Calculated properties

We ran optB88-vdW on Sn2Ir2Mg (space group P-3m1, no. 164) and found that its computed E_gap is 0.00 eV.
When Cd4SeTe3 (space group Amm2, no. 38) is calculated with MS2, the computed E_gap is 0.66 eV.
We ran GW (G₀W₀@r2SCAN) on Ag2HgCl2Br2 (space group C2) (+1.12% shear strain between [001] and [010]) and found that its computed E_gap is 2.95 eV.
In experiments on Cd3ZnO4 (alloy, Fm-3m), the optical gap is 2.8 eV. When Cd3ZnO4 (space group Pm-3m, no. 221) is calculated with HSE06 hybrid DFT, the computed E_gap is 0.87 eV.
When PbTiO3 (space group Imma) is calculated with GW (G₀W₀@r2SCAN), the computed E_gap is 2.17 eV.
In the lab, LuPO4 (I41/amd) shows a band gap of 8.27 eV (approximate). When zircon-type lutetium orthophosphate is calculated with HSE06 hybrid DFT, the computed E_gap is 8.03 eV.
We ran HSE06 hybrid DFT on Zr4SiSn (space group I422, no. 97) and found that its computed E_gap is 0.00 eV.
As measured, unstrained AlSb (F-43m) has a band gap of 1.6 eV (300 K). We ran DSH on aluminium antimonide ([110]–[001] shear strain: +1.5%) and found that its computed E_gap is 1.79 eV.
We ran revTPSS on SnCdAg2S2Se2 (space group Fmm2, no. 42) (remark: doubtful: the gap is so narrow that the bands may be crossed or inverted) and found that its computed E_gap is 0.10 eV.
We ran r2SCAN meta-GGA on Rb3AuBr2 (space group I4/mmm) and found that its computed E_gap is 3.28 eV.
Experiment gives unstrained CoAl (Pm-3m) a band gap of 0 eV (metallic, no gap). We ran GGA-PBEsol on β-cobalt monoaluminide (+1% biaxial strain parallel to (111)) and found that its computed E_gap is 0.00 eV.
When EuLaPo2 (space group P4/mmm, no. 123) ([001]–[100] shear strain: +0.75%) is calculated with HSE06 hybrid DFT, the computed E_gap is 0.00 eV.
We ran GW (G₀W₀@LDA) on Mg2Si2P3Bi (space group C2, no. 5) and found that its computed E_gap is 1.31 eV.
We ran r2SCAN meta-GGA on Ba2Ga3Si3In2 (space group C2, no. 5) and found that its computed E_gap is 0.00 eV.
When AlCo2Si (space group Fm-3m, no. 225) ((110)-plane biaxial strain: +1.6%, cell clamped out of plane) is calculated with HISS, the computed E_gap is 0.00 eV.
We ran r2SCAN meta-GGA on BaSrSeSO8 (space group P3m1) (+1% biaxial strain in the (10-10) plane, other dimensions held) and found that its computed E_gap is 4.87 eV.